According to r2SCAN, Co2Ga3 (P-3m1) has a cell volume per atom of 13.5 A^3/atom.
At the r2SCAN+rVV10 level, NaCaAs (Pnma) shows a cell volume per atom of 24.1 A^3/atom.
At the r2SCAN level, BaLaF5 (R-3m) shows a cell volume per atom of 16.2 A^3/atom.
According to r2SCAN, ThCoC2 (Amm2) has a cell volume per atom of 13.1 A^3/atom.
According to r2SCAN+rVV10, Na3TlI4 (Cmmm) has a cell volume per atom of 35.4 A^3/atom.
Measurements on NdNi2As2 (P4/nmm) find a volume of 16.15 Å³/atom (diffraction). According to r2SCAN, CaBe2Ge2-type NdNi2As2 has a cell volume per atom of 16.5 A^3/atom.
In experiments on ZrVP (Pnma), the volume is 15.39 Å³/atom (diffraction). According to r2SCAN+rVV10, ZrVP (Pnma) has a cell volume per atom of 15.2 A^3/atom.
At the HSE06+D3 level, Mg2GeSe4 (I-4) shows a cell volume per atom of 24.7 A^3/atom.
At the HSE06+D3 level, MgSnI4 (C2/m) shows a cell volume per atom of 35.8 A^3/atom.
According to PBE, Lu2Nb2CN3 (R-3m) has a cell volume per atom of 12.1 A^3/atom.
According to r2SCAN, Ir3In2GaB (Amm2) has a cell volume per atom of 15.9 A^3/atom.
At the HSE06+D3 level, ZnThN2 (P3m1) shows a cell volume per atom of 15.1 A^3/atom.
According to r2SCAN, ThCuAs2 (P4/nmm) has a cell volume per atom of 20.2 A^3/atom.
Experimentally, AlF3 (R-3c) has a volume of 10.90 Å³/atom (diffraction). At the r2SCAN+rVV10 level, alpha-aluminum fluoride (R-3c) shows a cell volume per atom of 10.4 A^3/atom.
At the r2SCAN level, PbSnF6 (R-3) shows a cell volume per atom of 13.5 A^3/atom.
At the r2SCAN+rVV10 level, SrAuIn (Pnma) shows a cell volume per atom of 25.8 A^3/atom.